CuLaNCl (space group No. 160) by revPBE (remark: doubtful) -> hole effective mass m_h* harmonically averaged over directions 2.255 m0
3C-SiC (space group F-43m) by SCAN -> hole effective mass m_h* harmonically averaged over directions 0.473 m0; vs expt.: hole mass 0.45 m_e (3C)
BaSrMg4Sb4 (space group P-3m1), on the lattice of BaSrMg4Bi4 by GLLB-SC -> hole effective mass m_h* harmonically averaged over directions 0.285 m0
GeSiO4 (space group No. 51) by SCAN (remark: doubtful) -> hole effective mass m_h* harmonically averaged over directions 2.008 m0
MgSrO2 (space group No. 123) by r²SCAN -> hole effective mass m_h* harmonically averaged over directions 1.069 m0
Ba2HgB2O6 (space group R-3m) by BLYP -> hole effective mass m_h* harmonically averaged over directions 1.484 m0
AlTlRb6O6 (space group No. 8) by GGA-PBE (remark: doubtful) -> hole effective mass m_h* harmonically averaged over directions 9.335 m0
B2S2Te (space group No. 109), under 1.5 GPa by GGA-PBE (remark: doubtful) -> hole effective mass m_h* harmonically averaged over directions 0.452 m0
KS (dipotassium disulfide) (space group No. 194) by GGA-PBEsol -> hole effective mass m_h* harmonically averaged over directions 1.085 m0
LiHO (space group No. 26) by r²SCAN (remark: doubtful) -> hole effective mass m_h* harmonically averaged over directions 2.052 m0
cubic silver tantalate by GGA-PBE -> hole effective mass m_h* harmonically averaged over directions 1.701 m0
Mo4S5Se3 (space group No. 156), +1.2% biaxial strain parallel to (0001) by SCAN -> hole effective mass m_h* harmonically averaged over directions 0.811 m0
Sn2LaKO6 (space group No. 123) by GGA-PBE (remark: doubtful) -> hole effective mass m_h* harmonically averaged over directions 2.215 m0
AgAl5Se8 (space group F-43m), -4.5% biaxial strain in the (001) plane by GGA-PBE (remark: doubtful) -> hole effective mass m_h* harmonically averaged over directions 0.662 m0
Al4GaInAs6 (space group No. 21), +1.2% biaxial strain parallel to (001) by r²SCAN -> hole effective mass m_h* harmonically averaged over directions 0.224 m0, strain energy 2.303 meV atom⁻¹, average in-plane normal stress (+ tensile, − compressive) 1.293 GPa
NbScMg2O6 (space group No. 123) by PW91 -> hole effective mass m_h* harmonically averaged over directions 1.902 m0
ZrSSe, 2D form by optB88-vdW -> hole effective mass m_h* harmonically averaged over directions 0.209 m0
SnSrBr4 (space group No. 129), under 4 GPa by r2SCAN+rVV10 -> hole effective mass m_h* harmonically averaged over directions 0.826 m0
Sn2ZnCdO6 (space group No. 146) by r²SCAN -> hole effective mass m_h* harmonically averaged over directions 2.576 m0
Al2Y5LaO12 (space group No. 8), shear strain of +2.25% between the [001] and [010] directions by GGA-PBEsol (remark: doubtful) -> hole effective mass m_h* harmonically averaged over directions 1.953 m0
HgAgSbS3 (space group No. 9), lattice fixed to that of AgHgAsS3 by r²SCAN -> hole effective mass m_h* harmonically averaged over directions 0.664 m0
Cr2NaKSe4 (space group No. 12), ferromagnetic configuration by vdW-DF-cx (remark: doubtful) -> hole effective mass m_h* harmonically averaged over directions 2.473 m0
SnGeSi2O8 (space group No. 6), -1.5% biaxial strain parallel to (001) by GGA-PBEsol -> hole effective mass m_h* harmonically averaged over directions 1.544 m0, strain energy 4.990 meV atom⁻¹, average in-plane normal stress (+ tensile, − compressive) -5.775 GPa
HfSiC2 (space group No. 186), biaxially strained by +1.6% in the (0001) plane, cell otherwise fixed by GGA-PBE (remark: doubtful) -> hole effective mass m_h* harmonically averaged over directions 1.311 m0
BiHfBaNaO6 (space group No. 216), under uniaxial strain of -2.25% in the [110] direction by GGA-PBE (remark: doubtful) -> hole effective mass m_h* harmonically averaged over directions 1.529 m0
novgorodovaite (CaCH2O3Cl), -2% biaxial strain parallel to (001) by LDA (remark: doubtful) -> hole effective mass m_h* harmonically averaged over directions 2.314 m0
Si2CN4 (space group No. 41), +2% biaxial strain parallel to (001) by GGA-PBE (remark: doubtful) -> hole effective mass m_h* harmonically averaged over directions 1.797 m0
AlGaIn2O6 (space group No. 8), biaxially strained by +1% in the (100) plane, cell otherwise fixed by GGA-PBE (remark: doubtful) -> hole effective mass m_h* harmonically averaged over directions 4.808 m0
MgCr2O4 (magnesium chromite) (space group No. 141), biaxially strained by +3% in the (001) plane, cell otherwise fixed by mBJ -> hole effective mass m_h* harmonically averaged over directions 2.622 m0, largest on-site spin moment 2.746 μ_B; vs expt.: unstrained MgCr2O4 (I41/amd): ordered moment 1.94 μB (for Cr, neutron diffraction)
SnZn2GeO6 (space group No. 146) by GGA-PBE -> hole effective mass m_h* harmonically averaged over directions 2.453 m0
Ga3InSe3S (space group No. 156), -2.4% biaxial strain parallel to (0001) by PBE+D3(BJ) -> hole effective mass m_h* harmonically averaged over directions 0.303 m0, strain energy 10.03 meV atom⁻¹, average in-plane normal stress (+ tensile, − compressive) -2.796 GPa
Mg2TiSiO6 (space group R-3), R-3 order with 100% unlike pairs by LDA (remark: doubtful) -> hole effective mass m_h* harmonically averaged over directions 2.754 m0